MACE-MPA-0 (machine-learned potential) gives NiZrSi3 (Cmmm) (at 12 GPa) a cell volume per atom of 14 Å3/atom.
DFT (r2SCAN) gives SnHgSTe (P4/mmm) a cell volume per atom of 27 Å3/atom.
PET-OMat-S (machine-learned potential) gives HfSc5N6 (C2/m) a cell volume per atom of 12 Å3/atom.
AM05 predicts that PdK2 (P6/mmm) has a cell volume per atom of 29 Å3/atom.
PET-OMAD-S (machine-learned potential) gives Hg2PbSe2Te (P3m1) a cell volume per atom of 26 Å3/atom.
SevenNet-0+D3(BJ) (machine-learned potential) predicts that C4H2N2O4 (P21/c) (remark: doubtful: it relaxed to a cell whose proportions differ from the given one's by over 8%) has a cell volume per atom of 10 Å3/atom. Experimentally, C4H2N2O4 (P21/c) has a volume of 10.12 Å³/atom (293 K, diffraction).
hybrid DFT (HSE06) predicts that GaCdSbS (R3m) has a cell volume per atom of 27 Å3/atom.
DFT (PBEsol) gives CsVAs2O7 (C2) (+3% biaxial strain in the (010) plane) a cell volume per atom of 20 Å3/atom.
DFT (r2SCAN) gives AlLaTeSe (Pm) (-0.75% uniaxial strain along [010]) a cell volume per atom of 27 Å3/atom.
WC predicts that CdPb3SSe3 (P4mm) (-0.5% biaxial strain in the (001) plane) has a cell volume per atom of 27 Å3/atom.
hybrid DFT (HSE06) gives SnGa4Sb2Te (Fmm2) (+0.8% biaxial strain in the (001) plane) a cell volume per atom of 30 Å3/atom.
hybrid DFT (HSE06) gives SnNi2La2SiAs2 (P4mm) (+0.5% biaxial strain in the (001) plane) a cell volume per atom of 22 Å3/atom.
SevenNet-0 (machine-learned potential) gives Lu2OS2 (P21/c) a cell volume per atom of 18 Å3/atom.
DFT (r2SCAN) gives Ga6Mg2N (Fm-3m) a cell volume per atom of 18 Å3/atom.
PET-OMat-S (machine-learned potential) predicts that CrZr6Sb2 (P-62m) has a cell volume per atom of 22 Å3/atom.
DFT (PBEsol) predicts that RhCo2Cu2Al5 (C2/m) has a cell volume per atom of 13 Å3/atom.
BEEF-vdW gives LiS (P63/mmc) a cell volume per atom of 17 Å3/atom.
DFT (r2SCAN) predicts that AgLi3Sr4Te4F4 (I-42m) (-3% uniaxial strain along [110]) has a cell volume per atom of 22 Å3/atom.
DFT (PBEsol) gives Al3Hf4 (P6/mmm) (+1.5% biaxial strain in the (0001) plane) a cell volume per atom of 19 Å3/atom.
DFT (PBEsol) predicts that CoCeSb2 (P4/nmm) (-1.6% biaxial strain in the (110) plane) has a cell volume per atom of 21 Å3/atom.
PET-MAD-S 1.6 (machine-learned potential) gives Ni2YB2 (Fddd) (remark: doubtful: it relaxed to a cell whose proportions differ from the given one's by over 8%) a cell volume per atom of 12 Å3/atom.
DFT (r2SCAN) gives AlCdCsP2 (C2/m) a cell volume per atom of 28 Å3/atom.
r²SCAN+D3(BJ) predicts that MoNb2Te6 (C2/m) (+0.5% biaxial strain in the (100) plane) has a cell volume per atom of 27 Å3/atom.
PET-OMat-S (machine-learned potential) gives Pt2Co3Fe4 (Imm2) a cell volume per atom of 13 Å3/atom.